Calculated properties

Rb3MnO3 [P21/c] by r²SCAN+U → mean Bader charge (Rb) 0.81 e, mean Bader charge (Mn) 1.60 e, mean Bader charge (O) -1.35 e
BaZnIn3 [I-4m2] by r²SCAN → formation energy -0.44 eV per atom
Ta4SnGeC2 [P-6m2] by r²SCAN → states at the Fermi level 0.34 per eV per atom
VOF₃ (vanadium(V) oxyfluoride) [P2₁/c, #14] by GW (G0W0@r²SCAN) → calculated least direct gap 7.08 eV, quasiparticle weight at valence top 0.75, quasiparticle weight at conduction bottom 0.76
CaAlO₄B [Ccc2, #37] by r²SCAN → mean Bader basin volume (Ca) 12.5 Å³, mean Bader basin volume (Al) 3.5 Å³, mean Bader basin volume (B) 1.6 Å³, mean Bader basin volume (O) 17.5 Å³
Sc2RhGa8 [P4/mmm] by r²SCAN → electrons per atom (filled shells, Sc 3d) 2.1, band centre from the Fermi level (filled shells, Sc 3d) -2.38 eV, electrons per atom (filled shells, Rh 4d) 8.4, band centre from the Fermi level (filled shells, Rh 4d) -3.37 eV, electrons per atom (filled shells, Ga 4s) 1.1, band centre from the Fermi level (filled shells, Ga 4s) -6.74 eV
Al₃NiV₁₂ [Pmmm, #47] by r²SCAN → states at the Fermi level 1.19 per eV per atom
Ni₁₂SiB₅ [Immm, #71] by r²SCAN → mean Bader basin volume (Ni) 9.8 Å³, mean Bader basin volume (Si) 10.8 Å³, mean Bader basin volume (B) 6.8 Å³
La3Rh9B2As [P-3m1] by r²SCAN → unscreened plasma energy of free electrons 2.70 eV, least unscreened plasma energy over polarisations 2.58 eV, lowest plasmon 12.19 eV, sunlight absorbed by an opaque piece 48 %, daylight through a 10 nm film 23 %, width of hyperbolic range 0.00 eV
WNbSeS₃ [Pm, #6] by r²SCAN+rVV10 → colour CIELAB (L*) 65, colour CIELAB (a*) -2, colour CIELAB (b*) -3, colour CIELAB (C*) 4
CeCo3B2 [P6/mmm] by r²SCAN (remark: metallic, and in good metals electrons carry most of the heat) → bulk over shear modulus 1.62, longitudinal sound speed 6.58 km/s, transverse sound speed 3.83 km/s, mean sound speed 4.25 km/s, Debye temperature 569 K, minimum lattice thermal conductivity 1.6 W/(m K) [measured: Debye temperature = 278 K (calorimetric, specific heat)]
antimonselite (antimony triselenide) by r²SCAN+rVV10 → volume 29.8 Å³ per atom [measured: volume = 26.92 Å³/atom (diffraction)]